{"compound": "aluminum monosulfide (AlS)", "space_group": "P6₃/mmc", "method": "hybrid DFT (HSE06)", "theoretical band gap [eV]": 2.32}
{"compound": "Au₂RhIn", "space_group": "P4/mmm", "method": "DFT (r2SCAN)", "surface energy of the lowest termination of the easiest face [J/m²]": 0.83, "work function of the lowest termination of the easiest face [eV]": 4.83}
{"compound": "TiTa3C4", "space_group": "Pm-3m", "system": "dilute Zn solute", "method": "DFT (r2SCAN)", "heat of solution of Zn on Ti's site [eV]": 2.44, "heat of solution of Zn on Ti's site at saturation [eV]": 2.44, "change of volume by one atom of Zn on Ti's site [Å³]": 1.2}
{"compound": "thorium (Th)", "space_group": "Fm-3m", "system": "spin-unpolarized", "method": "r²SCAN+rVV10", "formation energy [eV/atom]": 0.00}
{"compound": "orthorhombic distrontium germanide", "method": "r²SCAN+rVV10", "density [g/cm³]": 4.14, "energy above competing phases [meV/atom]": -62, "cohesive energy [eV/atom]": 3.31}
{"compound": "Ca₆GaN₅", "space_group": "P6₃/mcm", "method": "hybrid DFT (HSE06)", "theoretical band gap [eV]": 1.61}
{"compound": "LuYO₃", "space_group": "Pnma", "method": "r²SCAN+rVV10", "bulk modulus [GPa]": 165}
{"compound": "Hf₈Zr₇ReO₃₂", "space_group": "P1", "method": "DFT (r2SCAN)", "remark": "the magnetic order is undecided", "largest atomic moment [μB]": 1.44, "magnetisation [T]": 0.06, "lead of parallel spins over the best other order [meV per magnetic atom]": 0.0}
{"compound": "beta-tungsten", "system": "(210) face", "method": "DFT (r2SCAN)", "work function [eV]": 4.45, "expt.": "W (Im-3m): work function 4.34 eV ((210) face, 298 K, field emission)"}
{"compound": "Cd2ZnSe3", "space_group": "Imm2", "method": "HSE06 with spin-orbit coupling", "band gap with spin-orbit coupling in HSE06 [eV]": 1.59, "split-off energy of the valence edge in HSE06 [eV]": 0.417, "spin splitting at the valence edge in HSE06 [meV]": 0.000, "linear coefficient of the valence edge's spin splitting in HSE06 [eV Å]": 0.05, "share of Rashba's pattern in the valence edge's spins in HSE06 [%]": 0.00, "spin splitting at the conduction edge in HSE06 [meV]": 0.000, "expt.": "Cd2ZnSe3 (alloy, P63mc): band gap 1.99 eV (295 K, photoluminescence)"}
{"compound": "CaTe₂O₅", "space_group": "P2₁/c", "system": "(100) face", "method": "HSE06, as a correction to r²SCAN", "electron affinity by HSE06 [eV]": 2.89, "ionisation energy by HSE06 [eV]": 7.60}
{"compound": "PdInSb", "space_group": "P4₂/mmc", "system": "(100) face", "method": "DFT (r2SCAN)", "work function [eV]": 4.50}